Computed values

Calculations on purple plague (AuAl$_{2}$) with DFT (PBEsol) yield a bulk elastic modulus of 115 GPa. Calculations on face-centered cubic platinum with r2SCAN meta-GGA yield a bulk elastic modulus of 273 GPa. Experimentally, it has a bulk modulus of 282.7 GPa (fcc, 300 K). With DFT (PBEsol), we obtain for tetragonal NiRhAl$_{2}$ [P4/mmm] a bulk elastic modulus of 191 GPa. With DFT (PBEsol), we obtain for tetragonal SrZnSbF [P4/nmm] a bulk elastic modulus of 51 GPa. Calculations on tetragonal CdSc$_{2}$Se$_{4}$ [I$\bar{4}$] with PET-OMAD-S (machine-learned potential) yield a bulk elastic modulus of 22 GPa. Calculations on tetragonal Ru$_{2}$CuAl [I$\bar{4}$m2] with r2SCAN meta-GGA yield a bulk elastic modulus of 225 GPa. With PET-OMAD-S (machine-learned potential), we obtain for tetragonal ordered Zr$_{0.5}$Hf$_{0.5}$O$_{2}$ [I4$_{1}$/a] a bulk elastic modulus of 182 GPa. Calculations on rhombohedral W$_{4}$Ti [R$\bar{3}$m] with EAM (force field) yield a bulk elastic modulus of 239 GPa. Calculations on B1 zirconium monocarbide with PET-MAD-S 1.6 (machine-learned potential) yield a bulk elastic modulus of 210 GPa. Experiment gives it a bulk modulus of 214.2 GPa (NaCl type (B1), 298 K, porous sample, density 6.118 g/cm3). Calculations on rhombohedral GaBP$_{2}$ [R3m] with DFT (PBEsol) yield a bulk elastic modulus of 112 GPa. With DFT (PBEsol), we obtain for TiIrAl [I4mm] a bulk elastic modulus of 177 GPa. Calculations on hexagonal ordered W$_{0.25}$Mo$_{0.75}$N [P$\bar{6}$m2] with r2SCAN meta-GGA yield a bulk elastic modulus of 373 GPa. Calculations on arsenopyrite iron sulfarsenide with DFT (PBEsol) yield a bulk elastic modulus of 165 GPa. As measured, it has a bulk modulus of 123 GPa (powder, synchrotron X-ray diffraction in a diamond anvil cell to 28.2 GPa). Calculations on IrRhCu2 [P3m1] with PET-OMat-S (machine-learned potential) yield a bulk elastic modulus of 201 GPa. With PET-OMAD-S (machine-learned potential), we obtain for MoAl5 [P6322] a bulk elastic modulus of 127 GPa. With PET-OMAD-S (machine-learned potential), we obtain for cubic ordered GaP$_{0.25}$As$_{0.75}$ [P$\bar{4}$3m] a bulk elastic modulus of 67 GPa. Calculations on B1 scandium arsenide with DFT (PBEsol) yield a bulk elastic modulus of 93 GPa. Calculations on rhombohedral VNbCS [R3m] with r2SCAN meta-GGA yield a bulk elastic modulus of 168 GPa. With MACE-MPA-0 (machine-learned potential), we obtain for CsCl-type RuGa a bulk elastic modulus of 189 GPa. Calculations on rhombohedral ordered Hg$_{0.5}$Cd$_{0.5}$S [R3m] with DFT (PBEsol) yield a bulk elastic modulus of 61 GPa. With PET-OMAD-S (machine-learned potential), we obtain for tetragonal PdHg$_{2}$ [P4/mmm] a bulk elastic modulus of 83 GPa. With DFT (PBEsol), we obtain for In4As3Sb [P3m1] a bulk elastic modulus of 51 GPa. Calculations on tetragonal PtAg [P4/mmm] with DFT (PBE) yield a bulk elastic modulus of 159 GPa. Calculations on cubic Ca$_{3}$PbSe$_{4}$ [Pm$\bar{3}$m] with DFT (PBEsol) yield a bulk elastic modulus of 53 GPa. Calculations on cubic TiNiSi [F$\bar{4}$3m] with PET-OMat-S (machine-learned potential) yield a bulk elastic modulus of 139 GPa. With DFT (PBEsol), we obtain for fcc elemental silver a bulk elastic modulus of 121 GPa. As measured, Ag (Fm-3m) has a bulk modulus of 104 GPa (single crystal, 300 K, ultrasonic pulse-echo). Calculations on TaNbRu2Sb2 [P-4m2] with DFT (PBEsol) yield a bulk elastic modulus of 190 GPa. Calculations on rhombohedral KScTe$_{2}$ [R$\bar{3}$m] with LAK yield a bulk elastic modulus of 33 GPa. Calculations on cubic Hf$_{3}$NbC$_{4}$ [Pm$\bar{3}$m] with DFT-LDA yield a bulk elastic modulus of 285 GPa. With r2SCAN meta-GGA, we obtain for ZrHfNb2N4 [P-6m2] a bulk elastic modulus of 295 GPa. With PET-OMAD-S (machine-learned potential), we obtain for tetragonal ordered Ta$_{0.5}$Nb$_{0.5}$Mo [P4/mmm] a bulk elastic modulus of 208 GPa. With DFT (PBEsol), we obtain for trigonal NiCuAl$_{3}$ [P3m1] a bulk elastic modulus of 130 GPa.